Cd2ZnSeTe2 in Imm2, (010) surface plane, thickness t = 8.8 Å | PBE0@PBE | ionization energy 6.1 eV
ZnSnCTe in R3m, (11-20) surface plane, thickness t = 7.6 Å | revPBE | ionization energy 4.7 eV
ZnSe, (110) film, about 10 Å thick, with S for the outermost Se | revTPSS | ionization energy 5.8 eV
B1 PbS, (001) surface plane, thickness t = 9.0 Å | DFT-PBE | ionization energy 4.5 eV; vs measured: PbS (Fm-3m): ionisation energy = 5 eV (photoemission threshold)
Ga3AlN2P2 in Cm, (010) surface plane, thickness t = 3.5 Å | r2SCAN+D3(BJ) | ionization energy 6.0 eV
WSSe in P3m1, two-dimensional (2D) nanosheet, thickness of 2 layers | DFT-PBE | ionization energy 4.5 eV
ScAlN2 in R-3m, (10-10) surface, 3.5 Å film | DFT (LDA) | ionization energy 4.6 eV
C, Li substituting for C in a sheet, 3.12% Li | DFT-HSE06 (remark: doubtful) | ionization energy 3.7 eV
antifluorite K2S, (111) surface plane, thickness t = 4.2 Å | HSE06@PBE | ionization energy 3.9 eV
wurtzite CdSe in P63mc, (10-10) surface, 3.8 Å film | DFT-r2SCAN | ionization energy 5.9 eV; vs measured: CdSe (P63mc): ionisation energy = 6.62 eV (photoemission)
PdPtTe2S2, two-dimensional (2D) nanosheet | HSE06@PBE | ionization energy 5.7 eV
ThGeO4 in I41/a, (001) surface, 11.5 Å film | DFT (LDA) | ionization energy 7.1 eV
Na2Zn2S3 (sodium zinc sulfide) in P21/c, (010) surface plane, thickness t = 10.6 Å | DFT-PBE | ionization energy 5.0 eV
AlBN2 in R3m, (11-20) surface, 8.6 Å film | revPBE | ionization energy 4.9 eV
Sc2AlInN4 in Cm, (010) surface, 6.3 Å film | DFT-PBEsol | ionization energy 4.2 eV
CuPt-ordered GaAlAs2, (11-20) surface plane, thickness t = 10.1 Å | PBE+D3 | ionization energy 5.1 eV
CdV2O6 (cadmium vanadium oxide) in C2/m, (010) surface plane, thickness t = 3.6 Å | DFT-PBEsol | ionization energy 7.4 eV
HfO2 (hafnium oxide), (100) thin film, with a thickness of about 7 Å | optB88-vdW | ionization energy 6.1 eV
fluorite-type SrCl2, (110) surface plane, thickness t = 17.1 Å | DFT-r2SCAN | ionization energy 6.5 eV
TiSn3S7Se in Cm, sheet, 1 layer | DFT-HSE06 | ionization energy 7.0 eV
GaAlNP in R3m, (11-20) surface plane, thickness t = 7.0 Å | DFT-PBE | ionization energy 4.8 eV
α-Hg2MoO4 in C2/c, two-dimensional (2D) nanosheet, 1 ML | HSE06@PBE | ionization energy 7.7 eV
Ga3AlN4 (gallium aluminum nitride) in Cm, (010) surface plane, thickness t = 4.8 Å | DFT-r2SCAN | ionization energy 5.8 eV
Sb2Te3 in Pnma, two-dimensional (2D) nanosheet, 1 ML | DFT (LDA) | ionization energy 5.1 eV
Ga4AlAs5 (gallium aluminum arsenide) in Cm, (010) surface plane, thickness t = 8.2 Å | HSE06@PBE | ionization energy 5.4 eV
Pb5S4Se in Immm, (010) surface plane, thickness t = 11.9 Å | DFT-PBEsol | ionization energy 4.4 eV
WMoTe4 (tungsten molybdenum telluride) in C2/m, two-dimensional (2D) nanosheet, 1 ML | DFT (LDA) | ionization energy 5.1 eV
Cd3STe2 in I-4m2, (100) surface, 9.1 Å film | DFT-PBE | ionization energy 5.3 eV
SiGe in P-6m2, (11-20) surface plane, 7.8 Å thick hydrogen-passivated film | DFT-r2SCAN | ionization energy 4.9 eV
CsAsF6 in R-3, (11-20) surface, 7.4 Å film | DFT (LDA) | ionization energy 9.6 eV
AlB2P3 in P3m1, (11-20) surface plane, thickness t = 6.8 Å | RPBE | ionization energy 5.2 eV
GeSiAs2O in Cc, (010) surface plane, thickness t = 12.7 Å | AM05 | ionization energy 5.1 eV